## quaternary Heusler CrFeCoGa [F-43m]
r2SCAN meta-GGA results
remark: doubtful: the cells may be in different spin or electronic states, so their differences needn't come from the stated change
magnetic moment: 1.90 μB/atom
experiment: saturation moment per atom 0.5175 μB (cubic quaternary Heusler, LiMgPdSn type, 8 K, magnetisation isotherm)

## MgTaCo2 [P4/mmm], (001) plane strained biaxially by +1.6%
HSE06 hybrid DFT results
magnetic moment: 0.53 μB/atom

## Rh10NiPt [I4/mmm]
r2SCAN+rVV10 results
magnetic moment: 0.20 μB/atom

## Fe2NiPb [F-43m]
r2SCAN-L results
magnetic moment: 1.37 μB/atom

## Sc6TaVO2 [Fm-3m]
r2SCAN meta-GGA results
magnetic moment: 0.31 μB/atom

## Na2RuBr6 [R-3]
optB88-vdW results
magnetic moment: 0.22 μB/atom

## Mn2CoZn [P4mm], at p = 2.5 GPa
PBEsol+SOC results
magnetic moment: 1.61 μB/atom

## ScPdCoGa [F-43m]
LAK results
remark: not the ground state
magnetic moment: 0.29 μB/atom

## TiAl3-type VPd3
DFT-LDA results
magnetic moment: 0.00 μB/atom

## Ag4Ni [C2/m]
HSE06 hybrid DFT results
remark: doubtful
magnetic moment: 0.20 μB/atom

## RhCo4 [I4/m]
DFT (PBEsol) results
magnetic moment: 1.48 μB/atom

## Hf2Zr2TiCrN6 [C2]
rev-vdW-DF2 results
remark: not the ground state
magnetic moment: 0.22 μB/atom

## NbAgCo2Ni2 [Imm2]
HSE06 hybrid DFT results
magnetic moment: 0.71 μB/atom

## Sr4MnPdO6 [C2/m]
GAM results
magnetic moment: 0.41 μB/atom

## Sr2ScRuO6 [Fm-3m]
WC results
remark: not the ground state
magnetic moment: 0.24 μB/atom

## CoSr2I6 [C2/m]
M08-SO results
magnetic moment: 0.33 μB/atom

## CoNi5 [P-62m]
PBEsol+SOC results
magnetic moment: 0.82 μB/atom

## Cs2SrMnI5Br [I4mm]
DFT (PBEsol) results
magnetic moment: 0.50 μB/atom

## MnGeO3 [Pmma]
r2SCAN meta-GGA results
remark: not the ground state
magnetic moment: 1.00 μB/atom

## Ir2PtNi [I-4m2], on the lattice of Ir2CoNi
DFT (PBEsol) results
magnetic moment: 0.00 μB/atom

## cubic Laves phase TaCo2
DFT (PBEsol) results
magnetic moment: 0.19 μB/atom

## Mn3Ge [P63/mmc]
r2SCAN meta-GGA results
magnetic moment: 2.61 μB/atom
experiment: Mn3Ge (D0_22, I4/mmm): saturation moment per atom 0.23 μB (298 K, composition Mn3.4Ge)

## Fe8Co2SnGe [I4/mmm]
DFT-LDA results
magnetic moment: 1.70 μB/atom

## MnFe2Pt [R-3m]
HSE06 hybrid DFT results
remark: not the ground state
magnetic moment: 2.68 μB/atom